Simulation summary

Zr3Ge3N8 (R3), +0.8% biaxial strain in the (0001) plane; PBE; lattice constant a 10.17 angstrom; cell parameter along the c axis 6.504 angstrom; volumetric mass density 5.165 g/cm³; average nearest-neighbor distance ⟨dNN⟩ 1.920 angstrom; smallest first-neighbour distance of nitrogen 1.858 angstrom; longest N–X distance (X = first-shell neighbor) 2.092 angstrom
AuSi4 (No. 68), at 5 GPa; PBEsol; lattice constant a 5.525 angstrom; b 9.981 angstrom; cell parameter along the c axis 5.566 angstrom; volumetric mass density 6.693 g/cm³; average nearest-neighbor distance ⟨dNN⟩ 2.416 angstrom; smallest first-neighbour distance of silicon 2.385 angstrom
TbFe4Si2 (No. 31); PBE; lattice constant a 3.750 angstrom; b 7.182 angstrom; cell parameter along the c axis 7.071 angstrom
Sn2Ge3 (No. 166), -1.6% biaxial strain parallel to (0001); PBE; lattice constant a 4.265 angstrom; cell parameter along the c axis 53.48 angstrom; volumetric mass density 5.386 g/cm³; average nearest-neighbor distance ⟨dNN⟩ 2.584 angstrom; smallest first-neighbour distance of tin 2.642 angstrom; longest Sn–X distance (X = first-shell neighbor) 2.875 angstrom
ZrTi3Si3Ge (No. 6), +2.4% biaxial strain parallel to (001); r2SCAN; lattice constant a 5.236 angstrom; b 3.788 angstrom; cell parameter along the c axis 6.567 angstrom; volumetric mass density 4.994 g/cm³; average nearest-neighbor distance ⟨dNN⟩ 2.566 angstrom; smallest first-neighbour distance of zirconium 2.683 angstrom
MoRe2O9 (P4/mmm); PBEsol; lattice constant a 3.772 angstrom; cell parameter along the c axis 11.33 angstrom; volumetric mass density 6.307 g/cm³; average nearest-neighbor distance ⟨dNN⟩ 1.877 angstrom; smallest first-neighbour distance of molybdenum 1.886 angstrom; longest Mo–X distance (X = first-shell neighbor) 1.917 angstrom
CuMnSe2O6 (No. 14); PBE+U; lattice constant a 5.318 angstrom; b 6.163 angstrom; cell parameter along the c axis 9.127 angstrom; conventional unit cell angle β 123.0 deg
ZrSSe (No. 186), at 1 GPa; r2SCAN+D3(BJ); lattice constant a 3.614 angstrom; cell parameter along the c axis 12.39 angstrom; volumetric mass density 4.794 g/cm³; average nearest-neighbor distance ⟨dNN⟩ 2.614 angstrom; mean distance d_avg of the 6 nearest atoms from the Zr site 2.638 angstrom
TiNi2Au (No. 225); PBEsol; lattice constant a 5.938 angstrom; volumetric mass density 11.49 g/cm³; average nearest-neighbor distance ⟨dNN⟩ 2.571 angstrom
Nd22MnOs7 (No. 225); PBE; lattice constant a 14.81 angstrom
Ta3Ti2WN6 (P3); PBE; lattice constant a 5.174 angstrom; cell parameter along the c axis 5.753 angstrom; volumetric mass density 11.29 g/cm³; average nearest-neighbor distance ⟨dNN⟩ 2.050 angstrom; smallest first-neighbour distance of tantalum 2.145 angstrom; longest Ta–X distance (X = first-shell neighbor) 2.170 angstrom
Ti3Co3Ge2Si (No. 189); PBEsol; lattice constant a 6.078 angstrom; cell parameter along the c axis 3.657 angstrom; volumetric mass density 7.007 g/cm³; average nearest-neighbor distance ⟨dNN⟩ 2.420 angstrom
Mn2FeCoP2 (No. 26); PBE; lattice constant a 3.496 angstrom; b 6.662 angstrom; cell parameter along the c axis 5.807 angstrom
CoFePt2Ni4 (No. 47), +1.6% biaxial strain parallel to (001); LDA; lattice constant a 3.638 angstrom; b 3.645 angstrom; cell parameter along the c axis 7.017 angstrom; volumetric mass density 13.20 g/cm³; average nearest-neighbor distance ⟨dNN⟩ 2.525 angstrom; smallest first-neighbour distance of cobalt 2.522 angstrom
L10 NiCu, +1% [110] uniaxial strain; LDA; lattice constant a 2.446 angstrom; cell parameter along the c axis 3.495 angstrom; volumetric mass density 9.707 g/cm³; average nearest-neighbor distance ⟨dNN⟩ 2.446 angstrom; smallest first-neighbour distance of nickel 2.446 angstrom; longest Ni–X distance (X = first-shell neighbor) 2.468 angstrom
Y3VB7 (No. 63); PBE; lattice constant a 3.438 angstrom; b 15.93 angstrom; cell parameter along the c axis 9.418 angstrom
rock-salt GeSe; PBEsol; lattice constant a 5.553 angstrom; volumetric mass density 5.880 g/cm³; average nearest-neighbor distance ⟨dNN⟩ 2.777 angstrom; smallest first-neighbour distance of germanium 2.777 angstrom; longest Ge–X distance (X = first-shell neighbor) 2.777 angstrom [measured: a = 5.73 Å (high-temperature cubic B1); GeSe (Pnma): density 5.6 g/cm³]
Ti2SiGe (No. 10), -1.5% biaxial strain parallel to (001); PBEsol; lattice constant a 2.781 angstrom; b 3.715 angstrom; cell parameter along the c axis 5.710 angstrom; volumetric mass density 5.599 g/cm³; average nearest-neighbor distance ⟨dNN⟩ 2.587 angstrom; smallest first-neighbour distance of silicon 2.567 angstrom
tetragonal PbTiO3, +1% biaxial strain parallel to (001); PBEsol; lattice constant a 3.913 angstrom; volumetric mass density 8.031 g/cm³; average nearest-neighbor distance ⟨dNN⟩ 2.010 angstrom; smallest first-neighbour distance of lead 2.523 angstrom; longest Pb–X distance (X = first-shell neighbor) 2.799 angstrom [measured: unstrained PbTiO3 (macedonite, tetragonal perovskite, P4mm): density 7.82 g/cm³; unstrained PbTiO3 (P4mm): a = 3.895, c = 4.171 Å (90 K, diffraction)]
K2PtBr4 (No. 123), +2.4% biaxial strain parallel to (001); PBE; lattice constant a 7.679 angstrom; cell parameter along the c axis 4.426 angstrom; volumetric mass density 3.772 g/cm³; average nearest-neighbor distance ⟨dNN⟩ 2.767 angstrom; smallest first-neighbour distance of bromine 2.469 angstrom; longest Br–X distance (X = first-shell neighbor) 2.469 angstrom [measured: unstrained K2PtBr4 (P4/mmm): a = 7.35, c = 4.326 Å (cell quoted from ICSD 6063)]
Sm3Ni4Ge4 (No. 217); PBE; lattice constant a 7.364 angstrom
TaNb2VC2 (Cm); r2SCAN; lattice constant a 11.04 angstrom; b 3.086 angstrom; cell parameter along the c axis 5.288 angstrom; volumetric mass density 9.202 g/cm³; average nearest-neighbor distance ⟨dNN⟩ 2.120 angstrom; conventional unit cell angle β 117.7 deg
antifluorite Li2Te, at 1.5 GPa; r2SCAN; lattice constant a 6.391 angstrom; volumetric mass density 3.600 g/cm³; average nearest-neighbor distance ⟨dNN⟩ 2.767 angstrom; smallest first-neighbour distance of lithium 2.767 angstrom; longest Li–X distance (X = first-shell neighbor) 2.767 angstrom; volumetric change -4.933 % [measured: Li2Te (cF12, Fm-3m) at ambient pressure: a = 6.51 Å; Li2Te (fluorite, Fm-3m) at ambient pressure: density 3.39 g/cm³ (X-ray)]
InN; PBE; lattice constant a 3.573 angstrom; cell parameter along the c axis 5.777 angstrom; volumetric mass density 6.699 g/cm³; average nearest-neighbor distance ⟨dNN⟩ 2.179 angstrom [measured: a = 3.545 Å (300 K), density 6.81 g/cm³ (298 K)]